Calculated properties

| Formula | Space group | System | measured | Method | Calculated Eg [eV] |
|---|---|---|---|---|---|
| C14H8ClNO2 | P212121 | at 3 GPa | - | DSH | 3.59 |
| rocksaline MgWN2 | - | - | - | MN12-SX | 1.67 |
| W2MoSe3STe2 | P1 | Cm order with 17% unlike pairs | - | GW (G0W0@r²SCAN) | 1.37 |
| intermetallic NiAu3In | I4mm | -2% biaxial strain in the (100) plane | - | r²SCAN | 0.00 |
| Sc6S2Se2Te5 | C2/m | at 1.5 GPa | - | optB88-vdW | 0.40 |
| titanium molybdenum nitride (TiMoN2) | P63/mmc | - | - | WC | 0.00 |
| HgScAlSe2Te2 | C2 | on the lattice of HgAlGaSe2Te2 | - | GW (G0W0@r²SCAN) | 1.93 |
| Zr4NO | I41md | -3% uniaxial strain along [001] | - | HSE | 0.00 |
| C4H3Cl2NS | P21/c | - | - | RS-DDH | 5.83 |
| Rb2Ag2HfS4 | C222 | - | - | GW (G0W0@HSE06) | 3.37 |
| C13H6F3I2N | P212121 | at 2 GPa | - | HSE06+D3 | 2.93 |
| WSiC2 | R3m | -0.8% uniaxial strain along [1-100] | - | r²SCAN | 0.00 |
| yttrium copper arsenide (Y2Cu4As5) | I4/mmm | - | - | HSE | 0.00 |
| Ti2Nb4Mo8AlAg | C2/m | -0.8% uniaxial strain along [100] | - | GGA-PBEsol | 0.00 |
| GeSc2S2Te2 | Imm2 | +1.5% uniaxial strain along [010], other dimensions held | - | PBE0 | 0.78 |
| alpha2-Ti3Al | - | -1% biaxial strain in the (11-20) plane | unstrained Ti3Al (P63/mmc): band gap 0 eV (metallic, no gap) | HSE | 0.00 |
| LiZrIrSn | P-43m | - | - | HSE | 0.00 |
| zirconium palladium indium phosphide (Zr2Pd2InP) | I-42d | - | - | HSE | 0.72 |
| nickel molybdenum fluoride (NiMoF6) | R-3 | - | - | HSE | 2.31 |
| HfZr3Mo2Si4 | Imma | - | - | r²SCAN | 0.00 |
| C2H5F6N2Bi | P21/c | - | - | PBEsol+D3(BJ) | 3.07 |
| Bi2RuFeO6 | P4/mmm | at 5 GPa | - | HSE | 0.00 |
| C8H6S2 | P21/c | - | - | r²SCAN+D3(BJ)-ATM | 2.72 |
| C10H10Br4N2Pt | C2/m | on the lattice of C10H10Cl4N2Pt | - | HISS | 2.32 |
| Cs2SnCl2At2 | I4/mmm | at 2 GPa | - | HSE12 | 1.97 |
| intermetallic IrCuAl2 | Cmme | -0.8% uniaxial strain along [010] | - | HSE | 0.00 |
| Co3PtGe4 | C2/m | on the lattice of Co3NiGe4 | - | GGA-PBEsol | 0.00 |
| C4H6I2N2Zn | Cmcm | - | - | r²SCAN+D3(BJ) | 4.25 |
| NaClF6 | R-3m | - | - | SCAN | 3.49 |
| ruthenium cobalt nickel silicide (RuCo2Ni2Si10) | R3m | -1.2% uniaxial strain along [0001] | - | r²SCAN | 0.00 |
| cadmium tin oxide (CdSnO3) | R-3c | -2% biaxial strain in the (0001) plane | unstrained CdSnO3 (Pnma): band gap 3.0 eV (powder) | TASK | 2.54 |
| intermetallic CoAgSn6 | R-3 | - | - | r²SCAN | 0.00 |